Computed values

* In3Al2P2As3 (R3m): rSCAN effective mass of electrons 0.09 m_e
* Sc2GeSiO7 (Cm), lattice fixed to that of In2GeSiO7: DFT-r2SCAN (remark: doubtful) hole effective mass m_h* harmonically averaged over directions 2.460 m_e
* InBN2 (P-3m1): rev-vdW-DF2 electronic DOS in a window of about ±0.2 eV centered on the Fermi energy 0.181 states/eV per atom
* Ta2Ru3Al3 (Pmmm), lattice fixed to that of Ta2Ru3Co3: DFT-PBE mean nearest-neighbour distance 2.627 Å, avg. NN distance at the Al site (12 neighbors) 2.664 Å
* Ru2IrCuAl4 (Pmmm), (100) biaxial strain, ε = +0.75%: DFT-PBE mean atomic volume 13.7 A^3/atom
* monoclinic NaOH, uniaxial strain ∥ [100]: -3%: DFT-PBE (remark: without LO-TO splitting) top zone-centre optical mode 3720 cm^-1
* Rb4HCl3 (Imma): MS2 (remark: doubtful: it includes the strain energy of another functional's geometry) E_f -1.60 eV per atom
* CuRhO2 (I4_1/amd): DFT-PBEsol calculated energy gap 0.00 eV [lab value: CuRhO2 (3-layer polytype, R-3m): band gap = 1.9 eV (powder, absorption edge in diffuse reflectance)]